DFT results

PbVCSn in P3m1 by LDA → magnetic moment 0.3 μB per atom
MoLaKO₄ in I4mm, #107 by PBEsol → magnetic moment 0.2 μB per atom
Fe₅Mn in P-3m1, #164, (0001) in-plane biaxial strain of -0.75% by PBEsol → magnetic moment 1.9 μB per atom
W2VN3 in Immm by revPBE (remark: not the ground state) → magnetic moment 0.3 μB per atom
CoRe₄Ta₉ in P6₃/mmc, #194 by PBE → magnetic moment 0.0 μB per atom
Fe5Ni3 in C222 by LDA → magnetic moment 1.9 μB per atom; vs expt.: Fe0.625Ni0.375 (alloy): saturation moment per atom = 1.914 μB (2 K, mean moment, mainly fcc)
L10 FeNi, initialized in the P4/mmm phase by PBEsol → magnetic moment 1.6 μB per atom; vs expt.: Fe0.5Ni0.5 (alloy, Fm-3m): saturation moment per atom = 1.69 μB (experimental value quoted from Swartzendruber et al.)
PbAlCr₄C₂ in P-6m2, #187, with the lattice vectors of Cr₄AlGeC₂ by LAK → magnetic moment 0.6 μB per atom
Mn2ZnS3 in Immm by PBEsol (remark: not the ground state) → magnetic moment 1.4 μB per atom
HfVO4 in Pmc21, +0.5% uniaxial strain along [001] by LDA → magnetic moment 0.1 μB per atom
ordered CoGe₀.₄Si₀.₆ in C2/m, #12, (001) in-plane biaxial strain of -0.75% by PBEsol → magnetic moment 0.2 μB per atom
CoPdBr4, sheet, on the lattice of CoNiBr4 by PBEsol → magnetic moment 0.5 μB per atom
Co₂Fe in R3m, #160, (10-10) in-plane biaxial strain of -1.5% by PBEsol → magnetic moment 1.8 μB per atom
RhCo in P-6m2, +1.5% biaxial strain in the (11-20) plane by rVV10 → magnetic moment 1.3 μB per atom
MnFePtPd in Cmmm, on the lattice of MnFePtNi by LDA → magnetic moment 1.1 μB per atom
Fe₇MnB₄ in Cmm2, #35, (001) in-plane biaxial strain of -1.2% by PBEsol → magnetic moment 0.9 μB per atom
BiMnNa in P4/nmm, #129, (110) in-plane biaxial strain of +0.75% by LDA → magnetic moment 0.0 μB per atom
MnTe in I-4m2, #119 by LDA → magnetic moment 0.0 μB per atom
Ba2FeNbO6 in P4/mmm by r2SCAN+rVV10 (remark: not the ground state) → magnetic moment 0.5 μB per atom
VBiSe₄ in P-6m2, #187 by HSE06 → magnetic moment 0.2 μB per atom
SnCu₃CdSiO₈ in R3m, #160, (0001) in-plane biaxial strain of -3% by r2SCAN → magnetic moment 0.2 μB per atom
AlVNa₂O₄ in C2/m, #12, FM by LDA → magnetic moment 0.2 μB per atom
L10 CoNi in P4/mmm, at 15 GPa by rev-vdW-DF2 → magnetic moment 1.1 μB per atom; vs expt.: CoNi (alloy, Fm-3m) at ambient pressure: saturation moment per atom = 1.235 μB (magnetic induction)
CrMgK₂F₆ in I4/mmm, #139, under an applied pressure of 5 GPa by AM05 → magnetic moment 0.4 μB per atom
Pt₂₀Mn₃P₆ in Fm-3m, #225 by PBE → magnetic moment 0.5 μB per atom
Sr3AuVO6 in R-3c by r2SCAN → magnetic moment 0.0 μB per atom
FeSrO₂ in P4/mmm, #123, (001) in-plane biaxial strain of +1.6% by PBEsol → magnetic moment 0.8 μB per atom
Mn₈Rb₃O₁₇ in Cm, #8 by PBE+U → magnetic moment 0.9 μB per atom
Zn₂VSc in P4/mmm, #123, FM by PBEsol → magnetic moment 0.4 μB per atom
Pb4FeRuTa2O12 in I4/mmm by r2SCAN → magnetic moment 0.3 μB per atom
NiO, sheet by PBEsol → magnetic moment 0.5 μB per atom
BiAlPd₂Fe₄ in R3m, #160 by PBEsol → magnetic moment 1.3 μB per atom